DFT results

According to DFT-PBE, triclinic LiFeF3 in P-1 has a mean atomic volume of 11.1 Å^3/atom.
At the r2SCAN+rVV10 level, cubic RbAlO2 in Fd-3m shows a mean atomic volume of 16.0 Å^3/atom. In the lab, RbAlO2 (Fd-3m) shows a volume of 15.47 Å³/atom (diffraction).
According to DFT-r2SCAN, rhombohedral CsAlTiO4 in R-3m has a mean atomic volume of 19.9 Å^3/atom.
According to rev-vdW-DF2, SnH4 in I-43m has a mean atomic volume of 17.2 Å^3/atom.